Calculated properties

LaTaO₄ (P-4m2) / DFT (PBE) / lowest optical-branch frequency at the BZ center (negative for an imaginary mode): -213.3 1/cm / average ε_∞: 6.085; vs measured: LaTaO4 (monoclinic P21/c): electronic permittivity = 4.63 (ceramic, 300 K, infrared reflectivity fit)
ordered In₀.₅Al₁.₅O₃ (R3) / DFT (PBEsol) / lowest optical-branch frequency at the BZ center (negative for an imaginary mode): 175.8 1/cm / average ε_∞: 3.701 / static refractive index n(0) averaged over directions: 1.924 / Δn (n_e − n_o): -0.029
AuAgHg₂ (Fm-3m) / MACE-MPA-0 (machine-learned potential) / lowest optical-branch frequency at the BZ center (negative for an imaginary mode): 61.69 1/cm
ordered Mg₀.₅Zn₀.₅O (R3m) / PET-OMAD-S (machine-learned potential) / lowest optical-branch frequency at the BZ center (negative for an imaginary mode): 115.1 1/cm
ordered GaP₀.₂₅As₀.₇₅ (Pmm2) / DFT (PBE) / lowest optical-branch frequency at the BZ center (negative for an imaginary mode): 72.39 1/cm
Hf₂ZrSnO₈ (Pmm2) / SevenNet-0 (machine-learned potential) / lowest optical-branch frequency at the BZ center (negative for an imaginary mode): -62.18 1/cm
ordered AlP₀.₅Sb₀.₅ (R3m) / DFT (PBEsol) / lowest optical-branch frequency at the BZ center (negative for an imaginary mode): 69.19 1/cm
CaTiO₃ (R3m) / MACE-MPA-0 (machine-learned potential) / lowest optical-branch frequency at the BZ center (negative for an imaginary mode): 31.00 1/cm
K₅AgS₃ (P-62m) / DFT (PBEsol) / lowest optical-branch frequency at the BZ center (negative for an imaginary mode): 30.80 1/cm
ordered Zr₀.₂₅Ti₀.₇₅O₂ (Cmmm) / r2SCAN+D3(BJ)-ATM / lowest optical-branch frequency at the BZ center (negative for an imaginary mode): -95.77 1/cm
ordered Hg₀.₅Zn₀.₅Te (P3m1) / PET-OMat-S (machine-learned potential) / lowest optical-branch frequency at the BZ center (negative for an imaginary mode): 27.84 1/cm
Ba2TiNbO6 (P4/mmm) / DFT (PBEsol) / lowest optical-branch frequency at the BZ center (negative for an imaginary mode): 98.22 1/cm
rocksalt SnSb, +1% [001] uniaxial strain / DFT (r2SCAN) / lowest optical-branch frequency at the BZ center (negative for an imaginary mode): 43.38 1/cm
Sr₃In₃Si₂TaO₁₄ (P321) / SevenNet-l3i5+D3(BJ) (machine-learned potential) / lowest optical-branch frequency at the BZ center (negative for an imaginary mode): -66.04 1/cm
MgCo₃O₄ (P3m1) / PET-OMat-S (machine-learned potential) / lowest optical-branch frequency at the BZ center (negative for an imaginary mode): 59.80 1/cm
NbZr₃Si₂Ge₂ (Pm) / PET-MAD-S 1.6 (machine-learned potential) / lowest optical-branch frequency at the BZ center (negative for an imaginary mode): 114.1 1/cm
Ni₄TiSiO₈ (F-43m), fixed Ni₄TiGeO₈ cell / DFT (PBEsol) / lowest optical-branch frequency at the BZ center (negative for an imaginary mode): 145.1 1/cm
Li₆CSe (R-3m) / SevenNet-l3i5 (machine-learned potential) / lowest optical-branch frequency at the BZ center (negative for an imaginary mode): 96.06 1/cm
Cs4ZnCl6 (Im-3m), at 3 GPa / DFT (PBEsol) / lowest optical-branch frequency at the BZ center (negative for an imaginary mode): 27.54 1/cm / average ε_∞: 2.729
Ta₂Cl (C2/m) / DFT (PBEsol) / lowest optical-branch frequency at the BZ center (negative for an imaginary mode): -105.5 1/cm
Cd2AsBr (R3m) / optB88-vdW / lowest optical-branch frequency at the BZ center (negative for an imaginary mode): 27.81 1/cm
anatase-type SnO₂ (I4₁/amd), +2.4% (001) biaxial strain / DFT (r2SCAN) / lowest optical-branch frequency at the BZ center (negative for an imaginary mode): 146.5 1/cm / average ε_∞: 3.848 / static refractive index n(0) averaged over directions: 1.962; vs measured: unstrained SnO2 (P42/mnm): electronic permittivity = 4.05 (average over crystal directions), refractive index = 2 (mean index)
cubic SrF₂, biaxially strained by +2.4% in the (110) plane, cell otherwise fixed / DFT (PBEsol) / lowest optical-branch frequency at the BZ center (negative for an imaginary mode): 180.5 1/cm / average ε_∞: 2.246; vs measured: SrF2 (Fm-3m): electronic permittivity = 2.07 (on a single crystal)
Ga4P3N (Amm2) / MACE-MPA-0 (machine-learned potential) / lowest optical-branch frequency at the BZ center (negative for an imaginary mode): 83.41 1/cm